With r2SCAN+D4, we obtain for NbO2Br in P4mm a volume of 21.1 Å3/atom.
Calculations on SnICl in Pnma with r2SCAN+rVV10 yield a volume of 31.6 Å3/atom.
Calculations on AgBiCl6 in C2 with vdW-DF3-opt2 yield a volume of 29.1 Å3/atom.
Calculations on NaGeI3 in R3c with r2SCAN+rVV10 yield a volume of 36.3 Å3/atom.
With r2SCAN, we obtain for La3Fe2H13 in R3m a volume of 10.9 Å3/atom.
With PBE, we obtain for BaRu2Si2 in I4/mmm a volume of 20.8 Å3/atom.
Calculations on IrZnSn in F-43m with r2SCAN yield a volume of 19.0 Å3/atom.
Calculations on CaLuRh2 in Fm-3m with r2SCAN yield a volume of 18.8 Å3/atom.
With PBE, we obtain for Th2CN in I41/amd a volume of 18.4 Å3/atom.
Calculations on SrAu2 in Imma with PBE yield a volume of 25.5 Å3/atom. Measurements on it find a volume of 24.15 Å³/atom (diffraction).
Calculations on rock salt NpP with r2SCAN yield a volume of 23.9 Å3/atom.
With r2SCAN, we obtain for Na5GdO4 in Pmmn a volume of 16.2 Å3/atom.
Calculations on LaYNi3 in Aem2 with r2SCAN yield a volume of 18.1 Å3/atom.
Calculations on LaTeBr in Pmmn with r2SCAN+D4 yield a volume of 39.8 Å3/atom.
With r2SCAN, we obtain for SrRu6P4 in P-6m2 a volume of 14.2 Å3/atom.
With r2SCAN, we obtain for KNa2VO4 in I-42m a volume of 14.9 Å3/atom.